Computed values

At the GW (G0W0@HSE06) level, nitronium nitrate (N2O5) (P6_3/mmc) shows a theoretical smallest direct gap of 6.237 eV.
At the DFT-PBEsol level, the lutetium tantalum oxide LuTaO4 (I4_1/a) shows a volume of 11.7 Å³/atom. As measured, LuTaO4 (P2/c) has a volume of 11.92 Å³/atom (diffraction).